Computed values

With r²SCAN, we obtain for Brᵢ in monoclinic Zr₅O₂N (C2/c, No. 15) a volume that one added Br atom takes up of 25.0 Å³ and a change of the cell's net moment with one Br atom added of 0.00 μB. Calculations on Ag2Te2O7 (Imma) with r²SCAN yield a volume of 12.9 Å³ per atom. With r²SCAN, we obtain for triclinic Cu₂ZnGeTe₃S (P1, No. 1) a net moment of 0.00 μB per atom. With HSE, we obtain for Cs2SnGe3O9 (P63/m) a volume of 16.4 Å³ per atom. In experiments on Cs2SnGe3O9 (P63/m), the volume is 16.06 Å³/atom (diffraction).